Simulation summary

Crystal	Space group	System	Theory	Cell volume per atom [Å3/atom]	lab value
AuAg3Se2	R32, no. 155	ε_[11-20] = -2%, uniaxial	r²SCAN	22	unstrained AuAg3Se2 (I4132): volume 20.62 Å³/atom (diffraction)
SrNiGe2	R-3m	-	GGA-PBEsol	20	-
Sc2S3	Fddd, no. 70	-	PET-MAD-S 1.6 (machine-learned potential)	21	-
ZnTe	P6422	+2.4% biaxial strain in the (11-20) plane	HSE06	27	unstrained ZnTe (F-43m): volume 28.08 Å³/atom (diffraction)
Zr2CN4	P-3m1	-	GGA-PBEsol	12	-
Tl2PtIBr5	I4mm	-	SCAN+rVV10	31	-
Ru2AlNi	Pmm2	-	GGA-PBEsol	13	-
ZnAg2SiS4	Pmn21, no. 31	ε_biax = -1% in the (001) plane	PBEsol+D3	19	-
CuCdAlS3	Cm	-1% biaxial strain in the (001) plane	optB88-vdW	21	-
CoIrW2	P4/mmm, no. 123	-	BEEF-vdW	14	-
CdZn2BeTe4	P-42m, no. 111	-	r²SCAN+SOC	29	-
Bi2Au2KCs3	Pm, no. 6	-	HSE06	43	-
Sc4P3S	Cmmm, no. 65	-	HSE06	18	-
tetragonal perovskite PbBaO3	-	-	optPBE-vdW	16	PbBaO3 (C2/m): volume 15.47 Å³/atom (diffraction)
PtZr3Se8	P-3m1, no. 164	pressurized to 1.5 GPa	r²SCAN+D3(BJ)	23	-
AlAu	P-6m2, no. 187	-	PET-OMat-S (machine-learned potential)	19	-